Sb₂Se₃ [#62], atomically thin sheet, 2L by r²SCAN0 -> calculated minimum direct energy gap 2.078 eV [experiment: bulk Sb2Se3 (orthorhombic, Pnma): smallest direct gap 1.17 eV (298 K)]
Ga₄TeSe₃ [#156], arsenic atom occupying a selenium lattice site (As_Se) (site 2 of 3), 16.7% As doping by DFT-LDA (remark: doubtful) -> total spin magnetic moment of the cell 0.004 μB, largest on-site spin moment 0.001 μB
Sc₃InN₄ [#12] by DFT (PBE) -> mean high-frequency relative permittivity 9.675, long-wavelength index of refraction (isotropic average) 3.111
WSiC₂ [#160], vanadium atom occupying a tungsten lattice site, 1 of 7 replaced by AM05 (remark: doubtful: it includes the strain energy of another functional's geometry) -> substitution energy -0.87 eV
ZrNbB₄ [#71] by DFT (PBEsol) -> mean nearest-neighbour (NN) distance of niobium for a coordination number of 12 2.471 angstrom
Li₆VBr₄Cl₄ [#139] by DFT (PBEsol) (remark: doubtful: it includes the strain energy of another functional's geometry) -> heat of formation -1.63 eV atom⁻¹
(110)-oriented Y₂ScInN₄ surface [#99], 11.9 Å thick film by DFT (PBEsol) -> avg. NN distance r_NN 2.266 angstrom, slab thickness d between the centres of the outermost atoms 9.578 angstrom, shortest nearest-neighbor distance 2.160 angstrom
GeSi₂N₄ [#74], carbon atom occupying a nitrogen lattice site (C_N) (next to 1 Ge and 3 Si), 6.25% C doping by rSCAN -> total spin magnetic moment of the cell 1 μB, largest on-site spin moment 0.297 μB
Ga₂NP [#115], oxygen atom occupying a nitrogen lattice site (O_N), 1 of 8 replaced by MACE-MPA-0 (machine-learned potential) -> substitution energy -2.65 eV
Zn₂STe [#160], neutral zinc antisite on the tellurium site (Zn_Te), 28-atom simulation cell by PBE0@PBE -> calculated width of the largest electronic gap close to E_F 1.731 eV, calculated energy of the lowest unoccupied state relative to the highest occupied state 1.731 eV [experiment: undoped ZnS0.5Te0.5 (alloy): band gap 2.36 eV]
rock-salt CaTe [Fm-3m] by PET-OMat-S (machine-learned potential) -> volume 32.8 Å^3/atom [experiment: volume 31.93 Å³/atom (diffraction)]
HgSnNP [#156], neutral tin antisite on the mercury site (Sn_Hg), supercell size: 36 atoms, reference: pure elements by PET-OMat-S (machine-learned potential) -> E_form -1.55 eV
GeSi₄C [#156] by DFT (PBEsol) -> mean density of states in a window of roughly ±0.4 eV centred on E_F 0.087 states/eV per atom
Cd₄TeS₃ [#215] by HSE06@PBE -> calculated energy gap 1.45 eV
CoPtNi [P3m1], (11-20) surface, 5.2 Å film by MACE-MPA-0 (machine-learned potential) -> E_surf 2.05 J m⁻²
(11-20)-oriented MgZnO₂ surface [#166], 6.0 Å thick film by DFT (PBEsol) -> electron affinity (EA) 4.02 eV
Hg₂GeSe₄ [#5] by r2SCAN meta-GGA -> length of lattice vector a 8.152 angstrom, b 11.48 angstrom, c-axis length 5.763 angstrom, theoretical density 6.874 g/cm³, avg. NN distance r_NN 2.471 angstrom, mean nearest-neighbour (NN) distance of germanium for a coordination number of 4 2.381 angstrom [experiment: Hg2GeSe4 (low-temperature tetragonal, I-4): density 7.241 g/cm³ (150 K, calculated from lattice parameters, X-ray)]
TiSeTe [#160], atomically thin sheet, 3L by DFT-LDA -> calculated energy gap 0.00 eV
TaNbAsP [#44] by DFT (PBEsol) (remark: without LO-TO splitting) -> highest phonon wavenumber at q = 0 (without LO–TO splitting) 383 cm⁻¹
TiGe2, (010) film, about 11 Å thick, with Al for the outermost Ge by DFT (PBE) -> mean density of states in a window of roughly ±0.2 eV centred on E_F 0.703 states/eV per atom
Ga2NAs [P3m1], (11-20) surface, 7.3 Å film by DFT (PBE) -> electron affinity (EA) 4.42 eV
ThCr2Si2-type BaPd2As2 [I4/mmm], (100) surface, 4.4 Å film by DFT (PBEsol) -> work function φ 3.46 eV
Bi₂Te₃, phosphorus atom occupying a tellurium lattice site (P_Te) (6-fold site) in a sheet, 1 of 21 replaced by DFT (PBE) -> work function φ 5.36 eV
InSbTe3, neutral Sb vacancy in a sheet, 20-atom cell, from the pure elements by r2SCAN meta-GGA (remark: doubtful: it includes the strain energy of another functional's geometry) -> E_form 2.15 eV
MoP2 [Cmc21], (010) surface, 22.3 Å film by r2SCAN meta-GGA -> E_surf 1.38 J m⁻²
(0001)-oriented trigonal Te surface [#152], 8.0 Å thick film by DFT-LDA (remark: doubtful) -> E_surf 0.81 J m⁻²
3R-NbSe₂ [#160], atomically thin sheet, 1L nanosheet by PET-MAD-S 1.6 (machine-learned potential) (remark: doubtful: it includes the strain energy of another functional's geometry) -> heat of formation -0.96 eV atom⁻¹
Ti₄CoIr₃Sb₄ [#215] by DFT (PBEsol) -> m_e* 0.64 m0
B11 TiAg [#129], hafnium atom occupying a titanium lattice site (Hf_Ti), 6.25% Hf doping by DFT (PBEsol) -> length of lattice vector a 2.886 angstrom, c-axis length 8.035 angstrom, ⟨d_NN⟩ (dopant site, 12-fold coordination) 2.888 angstrom, change in average atomic volume 0.939 %
(110)-oriented cubic BAs surface [#216], 15.3 Å thick film by DFT-LDA -> electron affinity (EA) 4.89 eV
Nb4CN [P21/m], (010) surface, 4.7 Å film by r2SCAN meta-GGA -> E_surf 2.91 J m⁻²
AlCl₃ [#12], atomically thin sheet, 5L by PBE+D3(BJ) -> energy of cleavage 0.20 J m⁻²